Simulation summary

crystal	space group	system	method	remark	result	expt.
AlAgCl3Br	P1	-	mTASK	doubtful	reciprocal of the direction-averaged inverse hole effective mass 3.577 m_e	-
B19 PtV	Pmma	under uniaxial strain of +4.5% in the [001] direction	PET-OMAD-S (machine-learned potential)	-	average volume per atom 14.1 Å3/atom	unstrained PtV (P4/mmm): volume 14.08 Å³/atom (diffraction)
ZrAg3Y3Te8	R-3m	-	PET-OMAD-S (machine-learned potential)	-	average volume per atom 29.0 Å3/atom	-
anhydrous oxalic acid (C2H2O4)	P21/c	under 3 GPa pressure	HSE06+D3(BJ)	-	calculated minimum vertical band gap 5.186 eV	-
wolframite-type scandium orthotantalate	P2/c	(010) plane strained biaxially by -0.75%	HSE12s	without LO-TO splitting	highest optical phonon frequency at Γ 867 1/cm	-
Cd2Au4YLa5	I4mm	-	r2SCAN+SOC	-	formation energy per atom -0.71 eV atom⁻¹	-
PtTeCl2	P21/m	-	r2SCAN+rVV10	-	average volume per atom 25.3 Å3/atom	-
cubic gallium mononitride	-	-	r2SCAN meta-GGA	-	lattice thermal conductivity at 300 K, averaged over x, y and z 212.9 W/m-K; average lattice thermal conductivity of the isotopically pure crystal at 300 K 304.7 W/m-K	GaN (P63mc): thermal conductivity 2.4 W/(cm K), or 240 W/(m K)
AlRu3Ta2	Cmmm	-	DFT (PBEsol)	-	average volume per atom 14.7 Å3/atom	-
AlCuNiTi	F-43m	(001) plane strained biaxially by -1%	MACE-MPA-0 (machine-learned potential)	-	E_strained − E_unstrained 1.066 meV atom⁻¹; avg. in-plane stress (+ = tension) -1.260 GPa	-
MgNaRbO2	C2/c	-	HSE06 hybrid DFT	-	calculated band gap Eg 4.26 eV	-
InZr2S4	P2/m	-	MACE-MPA-0 (machine-learned potential)	-	bulk modulus 27 GPa	-
lead niobate (PbNb2O6)	C2/m	-	r2SCAN+rVV10	-	electron effective mass 0.99 m_e	-
Li2GeF6	P-31m	-	r2SCAN+rVV10	-	average volume per atom 9.5 Å3/atom	Li2GeF6 (P321): volume 10.48 Å³/atom (diffraction)
CdSn2Pb2Te5	P3m1	-	HSE06 hybrid DFT	-	calculated minimum vertical band gap 1.160 eV; reciprocal of the direction-averaged inverse hole effective mass 0.537 m_e	-
CdK2Cl2Br2	I4/mmm	-	PET-OMat-S+D3(BJ) (machine-learned potential)	without LO-TO splitting	highest optical phonon frequency at Γ 259 1/cm	-
SrCaLa4In2N2	I4/mmm	-	HSE06 hybrid DFT	-	calculated band gap Eg 0.00 eV	-
NbTaAg6S8	P-4m2	-	r2SCAN+D3(BJ)	-	relative permittivity εr (electronic contribution, averaged over directions) 4.693; zero-frequency electronic refractive index (directional average) 2.166	-
Rb4Li2BiSb	Amm2	-1.5% uniaxial strain along [001]	DFT (PBEsol)	-	E_strained − E_unstrained 0.465 meV atom⁻¹; tension-positive uniaxial stress -0.253 GPa	-
Ti2VNi	P4/mmm	-	rVV10	-	density of states within about 0.2 eV of the Fermi energy 1.182 states/eV per atom; mean Fermi speed 2.874 10⁵ m/s	-
ZnMgS2	I-42d	under uniaxial strain of +3% in the [110] direction	vdW-DF-cx	without LO-TO splitting	highest optical phonon frequency at Γ 343 1/cm	-
MgCd2Zn2O5	R3m	-	r2SCAN meta-GGA	-	reciprocal of the direction-averaged inverse hole effective mass 0.586 m_e	-
Se5S3	P1	-	r2SCAN+D3(BJ)	-	electron effective mass 0.68 m_e	-
Ca3N2	P-3m1	-	HSE06 hybrid DFT	-	calculated band gap Eg 2.83 eV	Ca3N2 (α, anti-bixbyite, Ia-3): band gap 1.55 eV
Mo6Ta	R-3m	-	EAM (force field)	without LO-TO splitting	highest optical phonon frequency at Γ 248 1/cm	-
LaCo2Ge2	I4/mmm	-	SCAN+rVV10	-	density of states within about 0.2 eV of the Fermi energy 0.614 states/eV per atom	-
Mg4SSe3	Pm-3m	under uniaxial strain of -1% in the [001] direction	DFT-LDA	-	calculated band gap Eg 1.82 eV	-
PtNi4Al5	P4/mmm	-	LDA (VWN)	-	density of states within about 0.2 eV of the Fermi energy 0.401 states/eV per atom	-
GaAl3P2As2	Amm2	-	GFN1-xTB (tight binding)	-	average volume per atom 21.8 Å3/atom	-
BaCu2InS4	I-42m	-	HSE06 hybrid DFT	doubtful: it includes the strain energy of another functional's geometry	formation energy per atom -0.88 eV atom⁻¹	-
GaInI6	C2	constrained to the InGaAt6 lattice	HSE06+D3(BJ)	-	lowest zone-centre optic mode frequency (negative when imaginary) 43.04 1/cm	-
half-Heusler BiCoZr	-	-	vdW-DF2	-	average volume per atom 21.7 Å3/atom	-